First-principles data

Calculations on PdNi$_{3}$V$_{8}$ (C2/m, No. 12) with SG4 yield a density of states within about 0.4 eV of the Fermi level of 1.057 states/eV per atom and an energy of mixing from V2Pd and V2Ni in the Fmmm structure of 6.134 meV/atom.
With PBEsol+DMFT, we obtain for GaCo$_{2}$Ge (Fm$\bar{3}$m, No. 225) (+4.5% isotropic strain within the (001) plane) a largest lasting moment of a d shell in the paramagnet of 0.327 μB, a largest instantaneous moment of a d shell of 1.396 μB and a mass enhancement of the quasiparticles of 1.638.
Calculations on ordered In$_{0.5}$Al$_{0.5}$Sb (P$\bar{4}$m2, No. 115) (pressurized to 3 GPa) with LDA yield a volume of 29.7 Å³ per atom.
In experiments on MgNb2O6 (Pbcn), the volume is 11.31 Å³/atom (diffraction). Calculations on magnesium niobate (MgNb$_{2}$O$_{6}$) (C2/m, No. 12) with PBEsol yield a volume of 12.3 Å³ per atom.
Calculations on TiIrCu (Cmcm) (on the lattice of TiCoCu) with PBEsol yield a lowest optical phonon at the zone centre (negative if imaginary) of 68.58 cm⁻¹.
With SG4, we obtain for Sc3Pd2Au (P4/mmm) a volume of 18.0 Å³ per atom.
With r²SCAN, we obtain for ordered BaS$_{0.2}$Se$_{0.8}$ (Immm, No. 71) (+2.4% [010] uniaxial strain, lateral dimensions fixed) a static dielectric constant of 13.8.
With rVV10, we obtain for PbLu$_{2}$I$_{2}$ (R$\bar{3}$m, No. 166) (-2.25% isotropic strain within the (0001) plane) a lowest optical phonon at the zone centre (negative if imaginary) of 53.95 cm⁻¹.
With LMBJ, we obtain for Cu$_{3}$K$_{3}$P$_{2}$ (R$\bar{3}$m, No. 166) (pressurized to 2 GPa) a theoretical band gap of 1.65 eV.
With r²SCAN, we obtain for PbRb$_{2}$F$_{2}$Cl$_{2}$ (I4/mmm, No. 139) (lattice parameters set to Cs$_{2}$PbF$_{2}$Cl$_{2}$ values) (remark: without LO-TO splitting) a highest zone-center phonon of 184 cm⁻¹.
With r²SCAN, we obtain for HgSnF6 (R-3) (on the lattice of HgPbF6) a static dielectric constant of 6.9.
Calculations on Al$_{3}$In$_{4}$P$_{6}$As (Cm, No. 8) with HISS+SOC yield a theoretical smallest direct gap of 2.612 eV.